Computed values

At the PET-OMat-S (machine-learned potential) level, Sc2InGaAl2N6 (C2) (C2 order with 43% unlike pairs) shows a heat of formation of -0.93 eV per atom.

According to PET-OMat-S (machine-learned potential), GaB3P4 (Amm2) (ordered Ima2 structure) has a bulk modulus B of 125 GPa.

According to SevenNet-0 (machine-learned potential), ordered Sn0.5Ge0.5Si2N4 (Pm) has a bulk modulus B of 176 GPa.

According to DFT (PBEsol), Na4SrCS (P-6m2) has a lattice parameter a of 4.708 Å, a lattice constant c of 8.492 Å, a ρ of 2.278 g/cm^3 and an average nearest-neighbour interatomic distance of 2.705 Å.

At the SevenNet-0 (machine-learned potential) level, ScAlO3 (R3c) (+3% biaxial strain parallel to (0001)) shows an E_strain of 23.08 meV per atom and an avg. in-plane stress (+ = tension) of 12.03 GPa.

According to DFT (PBE), Co2PtPd (Pmmm) has a calculated Eg of 0.00 eV.

Measurements on unstrained CsPbCl1.5Br1.5 (alloy, Pnma) find a band gap of 2.6 eV (diffuse reflectance). According to HSE06@PBE, ordered CsPbCl1.5Br1.5 (P-4m2) (+2% (001) biaxial strain, out-of-plane dimension fixed) has a calculated lowest direct bandgap of 2.341 eV.

At the DFT-LDA level, a two-dimensional crystal of ordered GaTe0.25Se0.25S0.5 (remark: doubtful) shows an EA of 3.88 eV.

According to SCAN, a two-dimensional crystal of CrAsS4 (remark: not the ground state) has an EA of 5.57 eV.

According to mBJ, ordered Sc0.5In0.25Al0.25N (P2/m) (under uniaxial strain of +2.25% in the [001] direction) has a calculated lowest direct bandgap of 2.327 eV.

Measurements on MgSe (zinc blende, F-43m) find a band gap of 4.05 eV (300 K). At the GW (G0W0@PBE) level, NaCl-type MgSe shows a calculated Eg of 2.97 eV.

According to SevenNet-0 (machine-learned potential), RhCo (P-3m1) (-0.5% uniaxial strain along [11-20]) has an E_strain of 0.186 meV per atom and a stress along the uniaxial loading direction (positive for tension) of -0.966 GPa.